DFT results

Q: What does HSE12 give for monoclinic W18O49?
A: The mean atomic volume is 13.0 Å3/atom.
In experiments on W18O49 (P2/m), the volume is 13.16 Å³/atom (diffraction).

Task: estimate the GGA-PBEsol result for LaAgW2O8 (I-4) (uniaxial strain ∥ [110]: +1.5%).
Answer: mean atomic volume 13.7 Å3/atom

Task: estimate the HSE result for Hf5W2 (R-3m).
Answer: mean atomic volume 20.6 Å3/atom

Task: estimate the AM05 result for AlB2-type HfB2 (P6/mmm) (uniaxial strain ∥ [0001]: +3%).
Answer: mean atomic volume 9.9 Å3/atom
Measurements on unstrained HfB2 (P6/mmm) find a volume of 9.90 Å³/atom (diffraction).